DFT results

Bi1 O3 Sc1 (P-3m1)
functional: PBEsol
theoretical bandgap energy: 1.71 eV

Al1 Pt1 Ru1 W1 (F-43m)
functional: PBEsol
average volume per atom: 14.6 Å³/atom

H4 Mn1 Rb2 (I4/mmm), at the lattice parameters of Rb₂MgH₄
functional: PBEsol
magnetization M: 0.68 Bohr magnetons per atom

Co1 Fe2 Mn3 (P2/m)
functional: LDA
remark: not the ground state; doubtful
N(E) within ~0.2 eV of E_F: 1.405 states/eV per atom

Ga1 O3 Sn1 (P-31m), at the lattice parameters of AlSnO₃
functional: vdW-DF3-opt1
electron effective mass: 0.26 mₑ

Ge1 O8 Si1 Ti2 (Pmma), at the lattice parameters of Sn₂SiGeO₈
functional: PBEsol
electron effective mass: 0.61 mₑ

Rh3 Ti1 (Pm-3m)
functional: LDA
N(E) within ~0.2 eV of E_F: 0.897 states/eV per atom
mean carrier speed at the Fermi energy: 4.164 10⁵ m/s

AgGaSe2 (P42/m), on the lattice of AuGaSe2
functional: PBEsol
theoretical smallest direct gap: 2.461 eV
experiment: unstrained AgGaSe2 (I-42d): band gap = 1.7 eV (optical absorption edge)

Y2Sc2O (P4/mmm), at 2 GPa
functional: r2SCAN
cell parameter a: 5.021 Å
unit cell dimension c: 4.232 Å
crystal density: 4.416 g cm⁻³
average nearest-neighbor distance ⟨d_NN⟩: 2.507 Å
shortest center-to-vertex distance in the O coordination polyhedron: 2.116 Å
maximum distance from O to its first-shell neighbors: 2.116 Å

Mn1 Zn1 Zr2 (P4/mmm)
functional: mBEEF
ΔE_f: -0.13 eV/atom

Al1 Cu2 Fe1 (Fm-3m)
functional: r2SCAN
remark: not the ground state
magnetization M: 0.78 Bohr magnetons per atom

Ga1 Mg4 Pb5 (P4/mmm)
functional: r2SCAN
crystal density: 7.808 g cm⁻³
average nearest-neighbor distance ⟨d_NN⟩: 3.237 Å
cell parameter a: 3.491 Å
unit cell dimension c: 20.99 Å
avg. NN distance at the Pb site (12 neighbors): 3.324 Å

Co6 Ge2 Sc3 U1 (P3m1), ε_biax = +2% in the (0001) plane
functional: PBEsol
N(E) within ~0.4 eV of E_F: 1.061 states/eV per atom
total energy per atom referenced to zero strain: 9.345 meV atom⁻¹
mean in-plane stress σ_∥ (positive = tensile): 5.211 GPa

defect chalcopyrite cadmium aluminum selenide (I-4), ε_biax = +0.8% in the (001) plane
functional: LDA
average volume per atom: 24.7 Å³/atom
experiment: unstrained CdAl2Se4 (I-4): volume = 25.20 Å³/atom (diffraction)

Co6 Mn1 Ti1 (P4/mmm)
functional: PBEsol
remark: doubtful
spin polarisation near the Fermi level: -29.50 %

Co1 Cu8 Pt4 Rh1 (P2/m)
functional: MACE-MPA-0 (machine-learned potential)
frequency of the lowest Γ-point optical mode (negative values denote imaginary frequencies): 37.02 cm-1